Compound, Space group, observed, Functional, Remark, Result
rutile GeO₂, P4₂/mnm, "GeO2 (P42/mnm): thermal conductivity = 52.9 W/(m K) (film, 1100 nm, along c, 300 K, time-domain thermoreflectance)", r2SCAN, -, "κph,a (300 K, r2SCAN BTE) 39.02 W/mK; κ_lat,b (300 K, BTE, r2SCAN) 39.02 W/mK; phonon thermal conductivity along the c axis at 300 K from r2SCAN Boltzmann transport calculations 62.30 W/mK; Λ50 at 300 K (phonon BTE, r2SCAN) 62.0 nm; r2SCAN-BTE orientationally averaged lattice thermal conductivity at 300 K in the isotopically pure limit 49.36 W/mK; four-phonon scattering fraction for heat-carrying modes at 300 K from the Boltzmann transport equation with r2SCAN 2.4 %"
yttrium indium sulfide Y₃InS₆, Cmc2₁, -, r2SCAN, -, "κph,a (300 K, r2SCAN BTE) 2.98 W/mK; κ_lat,b (300 K, BTE, r2SCAN) 2.21 W/mK; phonon thermal conductivity along the c axis at 300 K from r2SCAN Boltzmann transport calculations 3.37 W/mK; Λ50 at 300 K (phonon BTE, r2SCAN) 52.8 nm; r2SCAN-BTE orientationally averaged lattice thermal conductivity at 300 K in the isotopically pure limit 2.86 W/mK; four-phonon scattering fraction for heat-carrying modes at 300 K from the Boltzmann transport equation with r2SCAN 5.3 %"
barium rhodium silicide BaRh₂Si₉, C2/c, -, r2SCAN, -, "κph,a (300 K, r2SCAN BTE) 6.33 W/mK; κ_lat,b (300 K, BTE, r2SCAN) 3.78 W/mK; phonon thermal conductivity along the c axis at 300 K from r2SCAN Boltzmann transport calculations 7.18 W/mK; Λ50 at 300 K (phonon BTE, r2SCAN) 90.6 nm; r2SCAN-BTE orientationally averaged lattice thermal conductivity at 300 K in the isotopically pure limit 5.81 W/mK; four-phonon scattering fraction for heat-carrying modes at 300 K from the Boltzmann transport equation with r2SCAN 4.2 %"
NbBr2Cl2, Immm, -, r2SCAN+rVV10, -, "κph,a (300 K, r2SCAN BTE) 4.58 W/mK; κ_lat,b (300 K, BTE, r2SCAN) 0.71 W/mK; phonon thermal conductivity along the c axis at 300 K from r2SCAN Boltzmann transport calculations 0.55 W/mK; Λ50 at 300 K (phonon BTE, r2SCAN) 12.1 nm; r2SCAN-BTE orientationally averaged lattice thermal conductivity at 300 K in the isotopically pure limit 1.97 W/mK; four-phonon scattering fraction for heat-carrying modes at 300 K from the Boltzmann transport equation with r2SCAN 27.8 %"
yttrium selenide Y₂Se₃, Fddd, -, r2SCAN+rVV10, -, "κph,a (300 K, r2SCAN BTE) 3.72 W/mK; κ_lat,b (300 K, BTE, r2SCAN) 3.43 W/mK; phonon thermal conductivity along the c axis at 300 K from r2SCAN Boltzmann transport calculations 3.47 W/mK; Λ50 at 300 K (phonon BTE, r2SCAN) 56.4 nm; r2SCAN-BTE orientationally averaged lattice thermal conductivity at 300 K in the isotopically pure limit 3.58 W/mK; four-phonon scattering fraction for heat-carrying modes at 300 K from the Boltzmann transport equation with r2SCAN 4.4 %"
CuGaSeS, I2₁2₁2₁, -, r2SCAN, -, "κph,a (300 K, r2SCAN BTE) 6.92 W/mK; κ_lat,b (300 K, BTE, r2SCAN) 7.27 W/mK; phonon thermal conductivity along the c axis at 300 K from r2SCAN Boltzmann transport calculations 7.16 W/mK; Λ50 at 300 K (phonon BTE, r2SCAN) 175.0 nm; r2SCAN-BTE orientationally averaged lattice thermal conductivity at 300 K in the isotopically pure limit 7.17 W/mK; four-phonon scattering fraction for heat-carrying modes at 300 K from the Boltzmann transport equation with r2SCAN 12.7 %"
magnesium ruthenium oxide MgRuO₄, P2/c, -, r2SCAN, without scattering by spins, "κph,a (300 K, r2SCAN BTE) 6.56 W/mK; κ_lat,b (300 K, BTE, r2SCAN) 5.66 W/mK; phonon thermal conductivity along the c axis at 300 K from r2SCAN Boltzmann transport calculations 13.15 W/mK; r2SCAN-BTE orientationally averaged lattice thermal conductivity at 300 K in the isotopically pure limit 8.60 W/mK; r2SCAN-BTE phonon thermal conductivity at 300 K, maximised over all directions 13.20 W/mK"
Cu₂MgSiSe₄, Pmn2₁, -, r2SCAN+rVV10, -, "κph,a (300 K, r2SCAN BTE) 3.72 W/mK; κ_lat,b (300 K, BTE, r2SCAN) 2.98 W/mK; phonon thermal conductivity along the c axis at 300 K from r2SCAN Boltzmann transport calculations 3.68 W/mK; Λ50 at 300 K (phonon BTE, r2SCAN) 123.0 nm; r2SCAN-BTE orientationally averaged lattice thermal conductivity at 300 K in the isotopically pure limit 3.51 W/mK; four-phonon scattering fraction for heat-carrying modes at 300 K from the Boltzmann transport equation with r2SCAN 14.1 %"
ordered Mg₀.₅Hg₀.₅O, R-3m, -, r2SCAN, -, "κph,a (300 K, r2SCAN BTE) 18.07 W/mK; κ_lat,b (300 K, BTE, r2SCAN) 18.07 W/mK; phonon thermal conductivity along the c axis at 300 K from r2SCAN Boltzmann transport calculations 28.94 W/mK; Λ50 at 300 K (phonon BTE, r2SCAN) 40.5 nm; r2SCAN-BTE orientationally averaged lattice thermal conductivity at 300 K in the isotopically pure limit 22.16 W/mK; four-phonon scattering fraction for heat-carrying modes at 300 K from the Boltzmann transport equation with r2SCAN 8.3 %"
lithium barium aluminum germanide LiBa₂AlGe₂, Ibam, -, r2SCAN+rVV10, "without scattering by electrons; metallic, and in good metals electrons carry most of the heat; the lattice part leaves out scattering by electrons, so may be too high", "κph,a (300 K, r2SCAN BTE) 2.83 W/mK; κ_lat,b (300 K, BTE, r2SCAN) 1.68 W/mK; phonon thermal conductivity along the c axis at 300 K from r2SCAN Boltzmann transport calculations 3.12 W/mK; r2SCAN-BTE orientationally averaged lattice thermal conductivity at 300 K in the isotopically pure limit 2.58 W/mK; r2SCAN-BTE phonon thermal conductivity at 300 K, maximised over all directions 3.12 W/mK"
lithium carbide Li₂C₂, Immm, -, r2SCAN, -, "κph,a (300 K, r2SCAN BTE) 7.00 W/mK; κ_lat,b (300 K, BTE, r2SCAN) 11.59 W/mK; phonon thermal conductivity along the c axis at 300 K from r2SCAN Boltzmann transport calculations 7.33 W/mK; Λ50 at 300 K (phonon BTE, r2SCAN) 13.2 nm; r2SCAN-BTE orientationally averaged lattice thermal conductivity at 300 K in the isotopically pure limit 8.78 W/mK; four-phonon scattering fraction for heat-carrying modes at 300 K from the Boltzmann transport equation with r2SCAN 29.5 %"
wurtzite LaN, -, -, r2SCAN+rVV10, -, "κph,a (300 K, r2SCAN BTE) 22.82 W/mK; κ_lat,b (300 K, BTE, r2SCAN) 22.82 W/mK; phonon thermal conductivity along the c axis at 300 K from r2SCAN Boltzmann transport calculations 33.22 W/mK; Λ50 at 300 K (phonon BTE, r2SCAN) 58.2 nm; r2SCAN-BTE orientationally averaged lattice thermal conductivity at 300 K in the isotopically pure limit 26.29 W/mK; four-phonon scattering fraction for heat-carrying modes at 300 K from the Boltzmann transport equation with r2SCAN 4.7 %"
iron gallium selenide FeGa₂Se₄, P-3m1, -, r2SCAN+rVV10, without scattering by spins, "κph,a (300 K, r2SCAN BTE) 4.98 W/mK; κ_lat,b (300 K, BTE, r2SCAN) 4.98 W/mK; phonon thermal conductivity along the c axis at 300 K from r2SCAN Boltzmann transport calculations 0.93 W/mK; r2SCAN-BTE orientationally averaged lattice thermal conductivity at 300 K in the isotopically pure limit 3.67 W/mK; maximum over directions of the lattice thermal conductivity (LTC) at 300 K using r²SCAN with a dispersion correction 5.0 W/mK"
stannite Ag₂ZnSiS₄, -, -, r2SCAN, -, "κph,a (300 K, r2SCAN BTE) 1.09 W/mK; κ_lat,b (300 K, BTE, r2SCAN) 1.09 W/mK; phonon thermal conductivity along the c axis at 300 K from r2SCAN Boltzmann transport calculations 0.73 W/mK; Λ50 at 300 K (phonon BTE, r2SCAN) 5.3 nm; r2SCAN-BTE orientationally averaged lattice thermal conductivity at 300 K in the isotopically pure limit 0.98 W/mK; four-phonon scattering fraction for heat-carrying modes at 300 K from the Boltzmann transport equation with r2SCAN 26.1 %"
Sr3Ga3NbSi2O14, P321, -, r2SCAN, -, "κph,a (300 K, r2SCAN BTE) 1.59 W/mK; κ_lat,b (300 K, BTE, r2SCAN) 1.59 W/mK; phonon thermal conductivity along the c axis at 300 K from r2SCAN Boltzmann transport calculations 2.51 W/mK; Λ50 at 300 K (phonon BTE, r2SCAN) 13.6 nm; r2SCAN-BTE orientationally averaged lattice thermal conductivity at 300 K in the isotopically pure limit 1.91 W/mK; four-phonon scattering fraction for heat-carrying modes at 300 K from the Boltzmann transport equation with r2SCAN 13.8 %"
CuAu-ordered InAlAs2, P-4m2, -, r2SCAN, -, "κph,a (300 K, r2SCAN BTE) 27.98 W/mK; κ_lat,b (300 K, BTE, r2SCAN) 27.98 W/mK; phonon thermal conductivity along the c axis at 300 K from r2SCAN Boltzmann transport calculations 20.49 W/mK; Λ50 at 300 K (phonon BTE, r2SCAN) 207.4 nm; r2SCAN-BTE orientationally averaged lattice thermal conductivity at 300 K in the isotopically pure limit 25.55 W/mK; four-phonon scattering fraction for heat-carrying modes at 300 K from the Boltzmann transport equation with r2SCAN 13.4 %"